Simulation summary

According to HSE06, monoclinic CaGa2O4 (space group P21) has a computed band gap of 4.80 eV.

According to HSE06, monoclinic Sc2Hf2O7 (space group C2/m) has a computed smallest direct gap of 6.201 eV.

At the HSE06 level, monoclinic Sr2SnGaSi (space group Pm) shows a lowest optical phonon at the zone centre (negative if imaginary) of 75.66 cm⁻¹.

According to MS1, rhombohedral V2Mo3 (space group R-3m) has a density of states within about 0.2 eV of the Fermi level of 0.601 states/eV per atom.

According to EAM (force field), cubic ZrFe4Au (space group F-43m) (-1% (001) biaxial strain) has a volume of 13.3 Å³ per atom.

At the r2SCAN level, InGaS2 (space group P21/m) (+2.4% biaxial strain in the (010) plane) shows an energy relative to the unstrained cell of 3.571 meV/atom and a mean in-plane stress, positive in tension of 0.795 GPa.

At the optB88-vdW level, rhombohedral NbB3 (space group R-3m) shows a formation energy of -0.41 eV per atom.

According to r2SCAN+D3(BJ), orthorhombic Sr2Al3Ge (space group Pmm2) has a volume of 26.5 Å³ per atom.

According to PBEsol, Mn2OsSi (space group F-43m) (remark: not the ground state) has a bulk modulus of 274 GPa.

According to HSE06, cubic Pt7Al (space group Fm-3m) has a computed band gap of 0.00 eV.

At the optPBE-vdW level, trigonal RuCoNiAl3 (space group P3m1) shows a formation energy of -0.65 eV per atom.

According to sX-LDA, tetragonal RhCu2Zn4 (space group I4/mmm) (keeping the RhPt2Zn4 lattice) has a density of states within about 0.2 eV of the Fermi level of 0.248 states/eV per atom.

According to SCAN, Al2CS (space group P-4m2) (at 6 GPa) has a computed band gap of 0.75 eV.

At the PBEsol level, triclinic Mg2Cd2Se2TeS (space group P1) shows an electron effective mass of 0.15 electron masses.

At the HSE06 level, Ni3Sn-type Mn3Sn shows a magnetic moment of 3.16 μB per atom.

At the HSE06+D3 level, orthorhombic SO2 (space group Aea2) (pressure: 1 GPa) (remark: without LO-TO splitting) shows a highest zone-center phonon of 1348 cm⁻¹. Measurements on SO2 (Aea2) at ambient pressure find a highest zone-centre phonon of 1322 cm⁻¹ (infrared absorption).

According to PBEsol, trigonal Ga3Al2BAs6 (space group P3m1) has a shear modulus (Hill average) of 43.52 GPa, a Young's modulus (Hill average) of 109.6 GPa, an elastic constant C11 of 135.2 GPa, an elastic constant C12 of 48.34 GPa, an elastic constant C13 of 38.10 GPa and an elastic constant C33 of 163.3 GPa.

At the r2SCAN level, orthorhombic Ga2Al2As3Bi (space group Cmm2) shows a volume of 24.9 Å³ per atom.

At the SCAN level, V4B2SnGe (space group P-6m2) shows a density of states within about 0.2 eV of the Fermi level of 0.682 states/eV per atom.

At the HSE06 level, triclinic Zn3As2O8 (space group P-1) shows a computed smallest direct gap of 4.378 eV.

According to HSE06, orthorhombic K2Na2Mg3ZnP4 (space group Fmm2) has a hole mass (harmonic mean over directions) of 0.696 m_e, a shear modulus (Hill average) of 19.45 GPa, a Young's modulus (Hill average) of 48.54 GPa, a highest zone-centre vibration of the computed cell of 357.1 cm⁻¹, an energy of mixing from KNaMg2P2 and KNaZn2P2 in the P4mm structure of 0.235 meV/atom and a Poisson's ratio (Hill average) of 0.248.

According to AM05, monoclinic Ba3In2As4 (space group C2/m) (remark: doubtful: the gap is so narrow that the bands may be crossed or inverted) has a computed smallest direct gap of 0.176 eV.

According to r2SCAN, tetragonal Cu2Si (space group P4/nmm) has a density of 6.785 g/cm³, a mean distance to the nearest neighbour of 2.373 Å, a lattice constant a of 3.612 Å, a lattice constant c of 5.821 Å and a mean distance from the Cu site to its first shell of neighbours of 2.512 Å.

According to r2SCAN, monoclinic In6N3S2O (space group C2/m) has a formation energy of -0.19 eV per atom.

According to SOGGA11, hexagonal Pd2Au3In3 (space group P-62m) has a density of states within about 0.2 eV of the Fermi level of 0.250 states/eV per atom.

At the HSE06 level, monoclinic NaAl2S3I (space group Cm) (-1.5% (001) biaxial strain) shows a computed smallest direct gap of 3.523 eV.

At the r2SCAN+D3(BJ) level, triclinic SiGe3S6Se2 (space group P1) shows a volume of 26.4 Å³ per atom.

According to PBEsol, orthorhombic Al4N2AsSb (space group Pmm2) (remark: without LO-TO splitting) has a highest zone-center phonon of 656 cm⁻¹.

At the LDA level, monoclinic GaSBr (space group C2/m) (keeping the AlSBr lattice) shows a computed band gap of 2.14 eV.

According to PET-MAD-S 1.6 (machine-learned potential), tetragonal CuO (space group P42/mmc) (biaxially strained by +4.5% in the (100) plane, cell otherwise fixed) has an energy relative to the unstrained cell of 54.19 meV/atom and a mean in-plane stress, positive in tension of 16.52 GPa.

According to r2SCAN, hexagonal MgHfZn4 (space group P6/mmm) has a phonon-limited resistivity at 300 K of 11.0 μΩ cm.

At the r2SCAN level, tetragonal ScZn2In (space group P4/mmm) shows a volume of 18.3 Å³ per atom.